Calculated properties

At the r2SCAN level, a Se atom occupying a Cl lattice site in ThNCl (P4/nmm) (1 out of 16) shows a theoretical largest gap near E_F of 2.682 eV and a theoretical occupied-unoccupied gap of 0.000 eV. Experimentally, undoped ThNCl (P4/nmm) has a band gap of 3.79 eV (UV-vis diffuse reflectance). At the HSE06 level, a neutral Al vacancy defect (site 6 of 6) in Al₆BP₇ (R3m) (56-atom simulation cell) shows a theoretical largest gap near E_F of 0.607 eV and a theoretical occupied-unoccupied gap of 0.000 eV. According to HSE06, ordered InP₀.₇₅As₀.₂₅ (I2₁2₁2₁) has a theoretical largest gap near E_F of 1.105 eV and a theoretical occupied-unoccupied gap of 1.105 eV. According to r2SCAN, a Ni atom occupying an In lattice site in thortveitite-type In₂Ge₂O₇ (C2/m) (1 out of 6) has a theoretical largest gap near E_F of 1.603 eV and a theoretical occupied-unoccupied gap of 0.472 eV. Experimentally, undoped In2Ge2O7 (C2/m) has a band gap of 4.43 eV. At the PBE0 level, Hf₈AgAu₇In₈ (Fmm2) (closely spaced dopants) shows a theoretical largest gap near E_F of 1.144 eV and a theoretical occupied-unoccupied gap of 1.144 eV. At the rev-vdW-DF2 level, a neutral Zn vacancy defect (site 2 of 6) in ordered ZnSe₀.₁₂₅Te₀.₈₇₅ (Cm) (32-atom simulation cell) shows a theoretical largest gap near E_F of 0.921 eV and a theoretical occupied-unoccupied gap of 0.000 eV. At the HISS level, Ba3HfSn2O9 (P-3m1) shows a theoretical largest gap near E_F of 5.712 eV and a theoretical occupied-unoccupied gap of 5.712 eV. At the HSE06 level, a neutral Fr vacancy defect in FrNa₂P (Pmmn) (32-atom simulation cell) shows a theoretical largest gap near E_F of 0.458 eV, a theoretical occupied-unoccupied gap of 0.056 eV, a net spin magnetization integrated over the cell of 1 μ_B and a largest local spin magnetic moment μ_spin of 0.098 μ_B. According to r2SCAN+D3(BJ), a Br atom occupying a Te lattice site (next to 3 Cd and 1 Mg) in Mg₃Cd₃S₄Te₂ (P3m1) (1 out of 8) has a theoretical largest gap near E_F of 1.012 eV and a theoretical occupied-unoccupied gap of 0.000 eV. According to TASK, a P atom occupying a N lattice site (3-fold site) in Th₃N₄ (R3̄m) (P doping level: 25%) has a theoretical largest gap near E_F of 2.097 eV and a theoretical occupied-unoccupied gap of 2.097 eV. In the lab, undoped Th3N4 (R-3m) shows a band gap of 1.7 eV. At the r2SCAN0 level, an O atom occupying a N lattice site (site 3 of 3) in Mg₂AlTaN₄ (Pmn2₁) (1 out of 16) shows a theoretical largest gap near E_F of 3.138 eV, a theoretical occupied-unoccupied gap of 2.260 eV, a net spin magnetization integrated over the cell of 1 μ_B and a largest local spin magnetic moment μ_spin of 0.377 μ_B. According to r2SCAN, S substituting for O (next to 2 B) in Ca2B2SiO7 (P-421m) (1 in 28) has a theoretical largest gap near E_F of 5.140 eV and a theoretical occupied-unoccupied gap of 5.140 eV. According to HISS, Gd2Ge2O7 (P1) has a theoretical largest gap near E_F of 6.469 eV, a theoretical occupied-unoccupied gap of 6.469 eV and a largest local spin magnetic moment μ_spin of 6.938 μ_B. According to DD-PBE0, a Mn atom occupying an Al lattice site (site 2 of 2) in rhombohedral Al₄C₃ (1 out of 16) has a theoretical largest gap near E_F of 0.938 eV, a theoretical occupied-unoccupied gap of 0.000 eV, a net spin magnetization integrated over the cell of 4 μ_B and a largest local spin magnetic moment μ_spin of 3.822 μ_B. Experiment gives undoped Al4C3 (R-3m) a band gap of 3.0 eV (approximate value). At the LDA level, BaSrSiO₄ (P2₁/m) shows a theoretical largest gap near E_F of 4.521 eV and a theoretical occupied-unoccupied gap of 4.521 eV. According to r2SCAN, a neutral Te vacancy defect in a sheet of WMoSe₂Te₂ (36-atom simulation cell) has a theoretical largest gap near E_F of 1.015 eV and a theoretical occupied-unoccupied gap of 1.015 eV. According to HSE06, Ba₃MnGe₂O₈ (P3̄m1) has a theoretical largest gap near E_F of 4.233 eV, a theoretical occupied-unoccupied gap of 4.233 eV and a largest local spin magnetic moment μ_spin of 4.581 μ_B. At the HSE06 level, MgAc₂NiO₆ (Fm3̄m) shows a theoretical largest gap near E_F of 2.365 eV and a theoretical occupied-unoccupied gap of 2.365 eV. At the r2SCAN level, a Se atom occupying a N lattice site in MoN₂ (P6̄m2) (1 out of 36) shows a theoretical largest gap near E_F of 0.935 eV and a theoretical occupied-unoccupied gap of 0.000 eV. At the AM05+U level, Pb₂Ti₄O₉F₂ (C2/m) shows a theoretical largest gap near E_F of 2.907 eV and a theoretical occupied-unoccupied gap of 2.907 eV. In the lab, it shows a band gap of 3.0 eV (powder, UV-visible diffuse reflectance). According to DD-RSH-CAM, Cd substituting for Hg in Mg3HgSe4 (Pmn21) (1 in 4) has a theoretical largest gap near E_F of 3.218 eV and a theoretical occupied-unoccupied gap of 3.218 eV. At the LC-ωPBE level, a neutral Zn-on-Mg antisite (site 2 of 2) in Mg3Cd2ZnTe6 (P-4m2) (48-atom cell) shows a theoretical largest gap near E_F of 6.848 eV and a theoretical occupied-unoccupied gap of 6.848 eV. According to PBEsol, a Se atom occupying a Br lattice site (2-fold site) in KBr₃ (R3̄m) (1 out of 24) has a theoretical largest gap near E_F of 1.028 eV and a theoretical occupied-unoccupied gap of 0.000 eV. According to PBEsol, TaNbO₅ (Cc) has a theoretical largest gap near E_F of 2.855 eV and a theoretical occupied-unoccupied gap of 2.855 eV.